Computed values

| Formula | Symmetry | System | experimental value | Theory | Remark | Result |
|---|---|---|---|---|---|---|
| CuAlCr4S8 | F-43m | -1.5% biaxial strain in the (001) plane | - | PBEsol | - | net spin moment 0.85 μB/atom |
| zinc-blende indium(III) phosphide | No. 216 | - | band gap 1.42 eV (zincblende) | GW (G₀W₀@PBE) | - | theoretical band gap 1.22 eV |
| In2O3 | P3121 | -1% biaxial strain in the (11-20) plane | - | PBEsol | doubtful | directional harmonic mean hole mass ⟨1/m_h*⟩⁻¹ 1.947 m_0 |
| β-sodium disulfide | - | - | - | LDA | doubtful: it includes the strain energy of another functional's geometry | E − E(P-62m) 1.06 meV per atom |